Computed values

## Au3Zn (Pm-3m)
r2SCAN results
remark: doubtful
average electron speed at the Fermi level: 11.40 10⁵ m/s

## Mg2SiO4 (Cmc21), +1.2% biaxial strain in the (001) plane
PBEsol results
strain energy per atom: 2.780 meV/atom
half-trace of the in-plane stress tensor (compression negative): 4.129 GPa

## copper indium germanide (Cu3In2Ge) (P6/mmm, No. 191), lattice fixed to that of Ni3In2Ge
PBEsol results
DOS near E_F (about ±0.2 eV): 0.366 states/eV per atom

## tin silicide (Sn3Si5) (R3m, No. 160), at a pressure of 2 GPa
GFN1-xTB (tight binding) results
volume per atom: 25.0 A^3/atom

## hafnium niobium silicide (Hf2NbSi) (P4/mmm, No. 123)
r2SCAN results
volume per atom: 18.5 A^3/atom

## NiCu3 (Cmmm)
r2SCAN results
volume per atom: 11.1 A^3/atom

## C2CuN2S2 (P21/c, No. 14)
PBEsol+U+SOC results
maximum site-projected spin moment: 0.468 Bohr magnetons
maximum absolute m_orb over all atomic sites: 0.061 Bohr magnetons
expt.: C2CuN2S2 (P-1): ordered moment 0.3 μB (for Cu, at 1.4 K, by neutron diffraction, on a powder)

## yttrium gallium aluminum nitride (YGaAl3N5) (Imm2, No. 44), ε_biax = +1.5% in the (100) plane
r2SCAN results
maximum first-shell bond length around yttrium: 2.222 Å
strain perpendicular to the (100) plane: -0.781 %

## niobium vanadium selenide (NbVSe5) (C2, No. 5)
PBEsol+DMFT results
largest persistent d-electron local moment in the paramagnet: 0.476 Bohr magnetons
maximum instantaneous local moment of a d shell: 1.928 Bohr magnetons
quasiparticle mass enhancement: 1.318

## tantalum boride (Ta3B2) (P4/mbm, No. 127)
r2SCAN results
theoretical E_g: 0.00 eV

## TaTiN (P31m)
rSCAN results
DOS near E_F (about ±0.2 eV): 0.366 states/eV per atom

## titanium vanadium silicide (TiV2Si2) (P4/mbm, No. 127)
SCAN results
remark: doubtful: it includes the strain energy of another functional's geometry
heat of formation: -0.63 eV per atom

## Mg2Cd3S4Se (R3m), +1.5% biaxial strain in the (10-10) plane
PBEsol results
remark: without LO-TO splitting
top zone-centre optical mode: 361 cm-1

## Zn3SeTe2 (Cc, No. 9)
PBEsol results
a-axis lattice constant: 7.251 Å
unit-cell edge length b: 12.56 Å
lattice parameter c: 7.247 Å
ρ: 5.658 g/cm^3
average distance from each atom to its closest neighbor: 2.507 Å
lattice parameter β (conventional cell): 109.4 °

## scandium indium selenide (ScInSe2) (R-3m, No. 166)
r2SCAN results
a-axis lattice constant: 3.924 Å
lattice parameter c: 22.95 Å
ρ: 5.172 g/cm^3
average distance from each atom to its closest neighbor: 2.854 Å
mean nearest-neighbour (NN) distance of scandium for a coordination number of 6: 2.728 Å

## cobalt boride (Co2B) (I4/mcm, No. 140)
AM05 results
DOS near E_F (about ±0.4 eV): 1.094 states/eV per atom
spin polarisation in the vicinity of the Fermi level: -46.74 %
maximum site-projected spin moment: 0.887 Bohr magnetons
expt.: ordered moment 0.81 μB (single crystal, for Co, magnetometry)

## lanthanum magnesium platinum germanide (LaMgPtGe2) (I-4m2, No. 119)
r2SCAN results
volume per atom: 20.0 A^3/atom

## SiSn (P63mc, No. 186), ε_biax = +1% in the (0001) plane
r2SCANh results
theoretical lowest direct bandgap: 0.892 eV
strain energy per atom: 2.601 meV/atom
half-trace of the in-plane stress tensor (compression negative): 1.518 GPa

## Y2C electride (R-3m), +4.5% shear strain between [11-20] and [1-100]
optPBE-vdW results
theoretical E_g: 0.00 eV
expt.: unstrained Y2C (R-3m): band gap 0 eV (metallic, no gap)

## ZnAlB4 (Immm)
PBEsol+D3 results
DOS near E_F (about ±0.2 eV): 0.132 states/eV per atom

## IrRhP2S2 (P21)
PBEsol results
volume per atom: 14.8 A^3/atom

## CrWMo2Pt8 intermetallic (I4/mmm, No. 139)
r2SCAN-L results
heat of formation: -0.28 eV per atom

## Fr2CdTe2 (Ibam)
r2SCAN results
remark: without LO-TO splitting
top zone-centre optical mode: 150 cm-1

## In2Al3As4Sb (R3m, No. 160)
LDA results
volume per atom: 25.7 A^3/atom

## titanium sulfide (TiS) (P-6m2, No. 187), shear strain of +2.25% between the [1-100] and [0001] directions
PBEsol+DMFT results
largest persistent d-electron local moment in the paramagnet: 0.051 Bohr magnetons
maximum instantaneous local moment of a d shell: 1.580 Bohr magnetons
quasiparticle mass enhancement: 1.194

## 1T-PtSe2 (P-3m1, No. 164)
vdW-DF2 results
theoretical E_g: 0.00 eV
expt.: PtSe2 (1T, P-3m1): band gap 0.62 eV (film, bilayer, scanning tunneling spectroscopy)

## indium gallium nitride (InGa3N4) (Pm, No. 6)
PET-OMAD-S (machine-learned potential) results
max. Γ phonon freq. (computed cell): 680.6 cm-1

## RbO3Br (R3m, No. 160)
MACE-MPA-0 (machine-learned potential) results
remark: doubtful: it relaxed to a cell whose proportions differ from the given one's by over 8%
heat of formation: -0.85 eV per atom
expt.: formation enthalpy -364 kJ/mol (hexagonal, 298 K)

## PbGe2S2Se (Cmc21, No. 36), lattice fixed to that of PbSn2S2Se
r2SCAN results
remark: without LO-TO splitting
top zone-centre optical mode: 315 cm-1

## sodium manganese tin selenide (Na2MnSnSe4) (I-4, No. 82)
HSE12 results
magnetic moment: 0.00 μB/atom

## NbRuIrMo intermetallic (Pmmm, No. 47)
PBEsol results
DOS near E_F (about ±0.2 eV): 0.997 states/eV per atom
average electron speed at the Fermi level: 5.363 10⁵ m/s
Hill-averaged shear modulus G_H: 119.3 GPa
VRH Young's modulus: 315.1 GPa
unscreened plasma energy averaged over polarisation directions: 7.933 eV
direction-averaged ρλ: 4.969 10⁻¹⁶ Ω m²

## molybdenum indium oxide (MoInO4) (I41md, No. 109)
PBEsol results
B_0: 198 GPa